Simulation summary

Within DFT-HSE06, LaSeF (space group P-6m2) is found to have a computed electronic band gap of 2.2 eV. In experiments on LaSeF (P4/nmm), the band gap is 2.2 eV.
ordered In0.25Al0.75As (space group P3m1) was studied in DFT-r2SCAN, where its computed electronic band gap equals 1.5 eV.